r2SCAN+D4 run on In2GaAsSb2 (No. 156) finished: theoretical energy band gap = 0.00 eV
PBEsol run on 1T-platinum disulphide, lattice fixed to that of PtSe2 finished: theoretical energy band gap = 0.19 eV [experiment: unstrained PtS2 (P-3m1): band gap = 0.95 eV (layer-type structure)]
HSE06@PBE run on Ge2As2Te5 (P-3m1), +2.4% biaxial strain in the (0001) plane, other dimensions held finished: theoretical energy band gap = 0.56 eV
HSE06 run on rutile titanium(IV) oxide (No. 136) finished: theoretical energy band gap = 3.26 eV [experiment: band gap = 3.05 eV (rutile)]
LDA run on CoNi3Si4 (No. 6), lattice fixed to that of PtNi3Si4 finished: theoretical energy band gap = 0.00 eV
GW (G₀W₀@PBE) run on boron nitride (No. 187), initial symmetry P-6m2 finished: theoretical energy band gap = 5.77 eV [experiment: optical gap = 6.04 eV (deep-UV cryogenic micro-photoluminescence of the exciton)]
PBEsol+D3 run on LiAuClI (No. 25) finished: theoretical energy band gap = 1.18 eV
PBEsol run on Sc3TaO7 (No. 20) finished: theoretical energy band gap = 3.41 eV
HSE06@PBE run on WMo3Te8 (No. 25), -1% (010) biaxial strain finished: theoretical energy band gap = 1.13 eV
r2SCAN+D3(BJ)-ATM run on barium zinc oxysulfide (No. 63), -2% uniaxial strain parallel to [100] finished: theoretical energy band gap = 2.70 eV [experiment: unstrained BaZnOS (Cmcm): band gap = 3.9 eV (powder, diffuse reflectance)]
PBE run on NaLiS2 (No. 156), biaxially strained by +1.5% in the (0001) plane, cell otherwise fixed finished: theoretical energy band gap = 1.19 eV
vdW-DF-C09 run on rock-salt AgCl (Fm-3m), on the lattice of NaCl finished: theoretical energy band gap = 1.02 eV [experiment: unstrained AgCl (Fm-3m): band gap = 3.2 eV (indirect)]